{"compound": "ordered Sr0.25Ca0.75Si", "space_group": "Pmm2", "method": "r2SCAN", "Drude plasma frequency calculated with r2SCAN [eV]": 2.48, "r2SCAN resistivity of a square wire of width 8 nm at 300 K [micro-ohm cm]": 47.9, "phonon contribution to the electrical resistivity at 77 K (Ziman formula) [micro-ohm cm]": 5.07, "Drude relaxation time at 300 K (r2SCAN) [fs]": 17.2, "r2SCAN relative temperature coefficient of the electron-phonon resistivity, d(ln ρ)/dT, at 300 K [% per K]": 0.388, "resistivity ratio of the least conductive to the most conductive direction at the r2SCAN level": 3.09}
{"compound": "ordered Mg0.5Cd0.5S", "space_group": "P-4m2", "method": "HSE06", "cell volume per atom [Å³/atom]": 24}
{"compound": "Lu6WO12", "space_group": "R-3", "system": "temperature: 900, bands: hse06, carriers: electrons, doping: 19", "method": "AMSET without the carriers' screening of phonons (r2SCAN's bands fitted to HSE06's, with spin-orbit coupling)", "electron mobility at 900 K (AMSET) [cm²/(V s)]": 0.0, "electron mobility μ_e at 900 K along the second-highest-mobility axis (AMSET) [cm²/(V s)]": 0.0, "polar optical phonon (POP) fraction of intrinsic electron scattering at 900 K [%]": 74, "electron POP scattering rate at 900 K (undoped crystal) [per ps]": 758.4, "AMSET carrier mobility at an n-type doping level of 10¹⁹ cm⁻³ and T = 900 K [cm²/(V s)]": 0.0, "n-type electrical conductivity from AMSET at a carrier density of 10¹⁹ cm⁻³ and T = 900 K [S/cm]": 0.00}
{"compound": "Fe4Ni5", "space_group": "I4/mmm", "system": "(211) slab", "method": "r2SCAN", "surface energy [J/m²]": 2.5}
{"compound": "Li2S2 (lithium persulfide)", "space_group": "P42/mnm", "method": "HSE06", "calculated smallest direct gap [eV]": 3.41}
{"compound": "WMo", "space_group": "Cmmm", "method": "r2SCAN", "r2SCAN electron-phonon resistivity at 300 K in the lowest-resistivity direction [micro-ohm cm]": 5.29}
{"compound": "Cs2LiNbSe4", "space_group": "Fddd", "method": "r2SCAN+rVV10", "crystallographic density D_x [g cm⁻³]": 4.10, "E_hull (compound itself excluded from the hull) [meV/atom]": -11, "cohesion energy [eV atom⁻¹]": 3.94}
{"compound": "Sc2MgZn3", "space_group": "P-3m1", "method": "r2SCAN", "bulk modulus K [GPa]": 76}
{"compound": "C49-titanium disilicide", "method": "PBEsol", "total magnetic moment per atom [μB/atom]": 0.0}
{"compound": "Li11ZrAs5", "space_group": "Cm", "method": "r2SCAN", "total magnetic moment per atom [μB/atom]": 0.0}
{"compound": "Ba2Cu7(AsO4)6", "space_group": "P-1", "method": "r2SCAN+U", "shear modulus of elasticity [GPa]": 39, "Young's modulus (Y) [GPa]": 102}
{"compound": "Ca3Ti2O7", "space_group": "Cmc21", "measured": "static permittivity 46 (ceramic, microwave frequency)", "method": "r2SCANh", "static relative permittivity": 71}
{"compound": "Sc4SbS2", "space_group": "C2/m", "method": "r2SCAN", "total magnetic moment per atom [μB/atom]": 0.0}
{"compound": "Ba2TaN3", "space_group": "C2/c", "method": "r2SCAN", "crystallographic density D_x [g cm⁻³]": 6.79, "E_hull (compound itself excluded from the hull) [meV/atom]": -256, "cohesion energy [eV atom⁻¹]": 5.72}
{"compound": "HgSnSe", "space_group": "Cmme", "method": "r2SCAN+rVV10", "bulk modulus K [GPa]": 33}
{"compound": "Y4Ga2O9", "space_group": "P21/c", "system": "compare: mixture", "method": "RPBE", "GGA-RPBE atomic volume [Å³/atom]": 14.72, "RPBE formation energy [eV atom⁻¹]": -2.844}
{"compound": "Tl3TaO4", "space_group": "Imm2", "method": "r2SCANh", "remark": "without LO-TO splitting", "highest-frequency Γ mode without LO–TO splitting [cm^-1]": 862}
{"compound": "ordered Mg0.5Zn0.5O", "space_group": "Pmc21", "measured": "Mg0.5Zn0.5O (alloy): band gap 4.5 eV (film, metastable solid solution)", "method": "G0W0 with spin-orbit coupling", "calculated band gap E_g [eV]": 4.7}
{"compound": "SrCaP2", "space_group": "P-62m", "method": "r2SCAN", "lattice thermal conductivity along the most conductive direction at 300 K (BTE, r2SCAN) [W m⁻¹ K⁻¹]": 5.53}
{"compound": "Mg2CdS3", "space_group": "P-3m1", "method": "r2SCAN+rVV10", "bulk modulus K [GPa]": 83}
{"compound": "MgBe2As2", "space_group": "P-3m1", "method": "r2SCAN+rVV10", "cell volume per atom [Å³/atom]": 16}
{"compound": "Mn3PdS6", "space_group": "C2/m", "method": "r2SCAN", "remark": "the magnetic order is undecided", "total magnetic moment per atom [μB/atom]": 0.0}
{"compound": "Ag2BiO3", "space_group": "Pnn2", "measured": "band gap 1.25 eV (orthorhombic Pnn2, ceramic, spectroscopic ellipsometry)", "method": "HSE06", "calculated band gap E_g [eV]": 1.6}
{"compound": "Ge3Te4", "space_group": "R3m", "method": "rev-vdW-DF2", "cell volume per atom [Å³/atom]": 30}
{"compound": "ordered GeTe0.75S0.25", "space_group": "P2/c", "method": "r2SCAN", "total magnetic moment per atom [μB/atom]": 0.0}
{"compound": "Na3Hg4Tl2", "space_group": "Cccm", "method": "r2SCAN", "Drude plasma frequency calculated with r2SCAN [eV]": 4.80, "r2SCAN resistivity of a square wire of width 8 nm at 300 K [micro-ohm cm]": 22.9, "phonon-limited resistivity at 77 K from the Ziman formula (r2SCAN) [micro-ohm cm]": 7.27, "Drude relaxation time at 300 K (r2SCAN) [fs]": 7.2, "r2SCAN relative temperature coefficient of the electron-phonon resistivity, d(ln ρ)/dT, at 300 K [% per K]": 0.336, "resistivity ratio of the least conductive to the most conductive direction at the r2SCAN level": 3.94}
{"compound": "wurtz-stannite Ag2CdGeS4", "system": "(230) slab", "method": "r2SCAN", "remark": "perhaps lowered by a distortion", "surface energy [J/m²]": 0.3}
{"compound": "Cs4MgCl6", "space_group": "R-3c", "method": "r2SCAN+rVV10", "cell volume per atom [Å³/atom]": 34}
{"compound": "chalcopyrite AGS", "system": "temperature: 300", "measured": "volume 21.15 Å³/atom (diffraction)", "method": "self-consistent phonons (a learned potential corrected by r2SCAN, on DFT's structure as the potential relaxed it when warm)", "minimum static SCPH frequency in the supercell at 300 K with a machine-learned potential corrected to r2SCAN [cm^-1]": 27, "SCPH static frequency of the lowest cell-doubling phonon at 300 K with an r2SCAN-corrected MLIP [cm^-1]": 34, "static SCPH frequency of the lowest zone-center optical mode at 300 K using an r2SCAN-corrected MLIP [cm^-1]": 33, "lowest optical phonon frequency at q = 0 in the static limit, if the mode is polar, at 300 K from SCPH with a machine-learned potential corrected to r2SCAN [cm^-1]": 33, "lattice anharmonicity σ for thermal plus zero-point displacements at 300 K by SCPH with an r2SCAN-corrected machine-learning force field": 0.27, "SCPH atomic volume at 300 K using an r2SCAN-corrected potential [Å³/atom]": 21.70}
{"compound": "6H-perovskite Ba3FeRu2O9", "method": "r2SCAN", "total magnetic moment per atom [μB/atom]": 0.0}
{"compound": "Li3CuNb4O12", "space_group": "P1", "method": "HSE06, on the structure from r2SCAN", "optical dielectric constant ε_∞ calculated with HSE06": 5.03}
{"compound": "ZrSiO3", "space_group": "R-3", "method": "r2SCAN+U+rVV10", "κ_ph,a (300 K, r2SCAN+U BTE) [W m⁻¹ K⁻¹]": 8.63, "b-axis κ_L at 300 K from the phonon BTE with r2SCAN+U [W m⁻¹ K⁻¹]": 8.63, "κ_L along c at 300 K (r2SCAN+U, phonon BTE) [W m⁻¹ K⁻¹]": 8.62, "r2SCAN+U BTE 4ph share of heat-carrying phonon scattering at T = 300 K [%]": 3.6, "phonon mean free path at 50% cumulative lattice thermal conductivity at 300 K (BTE, r2SCAN+U) [nm]": 46.7, "directionally averaged isotopically pure lattice thermal conductivity κ_lat at 300 K from the Boltzmann transport equation with r²SCAN+U [W m⁻¹ K⁻¹]": 8.70}